DFT results

According to DFT-r2SCAN, trigonal AlB2N3 [P3m1, no. 156] (uniaxial [11-20] strain of +0.5%) has a V/N of 7.4 Å³/atom. At the DFT-HSE06 level, BeZnS2 [R3m] (+1.6% biaxial strain in the (0001) plane, other dimensions held) shows a computed minimum direct energy gap of 4.391 eV. According to DFT-r2SCAN, hexagonal CdBaOSe [P63mc, no. 186] (+0.75% isotropic strain within the (0001) plane) has a lowest zone-centre optic mode frequency (negative when imaginary) of 41.87 cm⁻¹, a ⟨ε_∞⟩ of 4.952, an orientationally averaged refractive index in the long-wavelength limit of 2.225 and a linear birefringence (e-ray index minus o-ray index) of -0.226. According to DFT-r2SCAN, orthorhombic W5Ta [Cmmm, no. 65] (uniaxial [001] strain of -3.6%) has a lowest zone-centre optic mode frequency (negative when imaginary) of 144.8 cm⁻¹. According to PET-OMAD-S (machine-learned potential), tetragonal TaZr [P4/nmm, no. 129] has an enthalpy of formation of 0.06 eV/atom. According to DFT-r2SCAN, orthorhombic GaHf2In3Pd6 [Cmmm, no. 65] (remark: without LO-TO splitting) has a highest optical phonon frequency at Γ of 174 cm⁻¹. At the PET-OMat-S (machine-learned potential) level, tetragonal Al5RhTi [P4/mmm, no. 123] shows a compression modulus of 116 GPa. According to r2SCAN+D3(BJ), monoclinic RbKSiF2Cl4 [Cm, no. 8] has a conduction-band effective mass of 0.62 m0. According to DFT-PBEsol, tetragonal NaRbS [P4/nmm, no. 129] has a V/N of 27.2 Å³/atom. Measurements on it find a volume of 27.78 Å³/atom (diffraction). At the DFT-r2SCAN level, monoclinic AlGaS2Se [Cm, no. 8] (+0.5% isotropic strain within the (100) plane) shows a strain energy per atom of 0.324 meV/atom and an average in-plane stress (tensile positive) of 0.451 GPa. According to DFT-r2SCAN, tetragonal Mg2CaNP [P4/mmm, no. 123] has a strong-absorption onset (α = 10 μm⁻¹) of 1.944 eV, a reflectance (589 nm) of 28.61 %, a RI at 589 nm of 3.197, an extinction coefficient κ (λ = 589 nm) of 0.545, a RI at 193 nm of 1.367 and an extinction coefficient κ (λ = 193 nm) of 2.065. According to DFT-r2SCAN, rhombohedral YNaSSe [R3m, no. 160] has a direction-averaged hole mass m_h (harmonic mean) of 0.573 m0.